Calculated properties

Q: What does DFT-PBEsol give for rhombohedral AlB4As5 in R3m?
A: The calculated VBM–CBM gap is 0.00 eV.

Q: What does RPBE give for HfNbO4 in Pc?
A: The calculated VBM–CBM gap is 0.00 eV.

Task: estimate the DFT (LDA) result for monoclinic ZrSi2N4 in Pm (constrained to the GeSi2N4 lattice).
Answer: calculated VBM–CBM gap 1.43 eV

Task: estimate the PBE+D3(BJ) result for orthorhombic NbWMo2Se8 in Pmm2.
Answer: calculated VBM–CBM gap 0.00 eV

Q: What does PBE0 give for Cu2GaAlO4 in P-3m1 (+1% biaxial strain in the (0001) plane)?
A: The calculated VBM–CBM gap is 3.38 eV.
In the lab, unstrained CuAl0.5Ga0.5O2 (alloy, R-3m) shows a band gap of 2.84 eV (optical absorption).

Task: estimate the DFT-PBEsol result for tetragonal Ruddlesden-Popper Sr3Hf2O7 (at p = 4.5 GPa).
Answer: calculated VBM–CBM gap 3.63 eV

Q: What does optB88-vdW give for trigonal VHfTaSe6 in P3m1 (+3% biaxial strain in (0001), no Poisson relaxation)?
A: The calculated VBM–CBM gap is 0.00 eV.

Task: estimate the r2SCAN+D4 result for Bi5SbSe4Te5 in Cm.
Answer: calculated VBM–CBM gap 0.32 eV

Task: estimate the HSE06@PBE result for SrTaNO2 in Pmc21.
Answer: calculated VBM–CBM gap 2.42 eV
Measurements on SrTaNO2 (perovskite, I4/mcm) find an optical gap of 2.1 eV (powder, from absorption onset wavelength, diffuse reflectance).

Task: estimate the DFT-PBE result for Pt3Cd3Sn2 in Pm (+3% uniaxial strain along [001], other dimensions held).
Answer: calculated VBM–CBM gap 0.00 eV

Q: What does HSE06@PBE give for tetragonal ZrGeO4 in I4_1/a (ε = +2.25% along [001], all other strain components zero)?
A: The calculated VBM–CBM gap is 5.88 eV.

Task: estimate the DFT (LDA) result for monoclinic MnPTe3 in C2.
Answer: calculated VBM–CBM gap 0.00 eV

Q: What does DFT-PBE give for a free-standing 2D crystal of CdZnCl4 (biaxial in-plane strain ε = +1%)?
A: The calculated VBM–CBM gap is 3.99 eV.

Task: estimate the DFT-PBE result for monoclinic Na2Ag3Cl5 in C2/m (ε_biax = -1% in the (100) plane).
Answer: calculated VBM–CBM gap 1.94 eV

Q: What does rev-vdW-DF2 give for orthorhombic SbB7N8 in Amm2?
A: The calculated VBM–CBM gap is 0.00 eV.

Task: estimate the HSE06@PBE result for cubic K2SeBr6 in Fm-3m (at p = 2 GPa) (remark: doubtful: the step to a band edge, which was taken from another method's bands, may not hold here).
Answer: calculated VBM–CBM gap 2.06 eV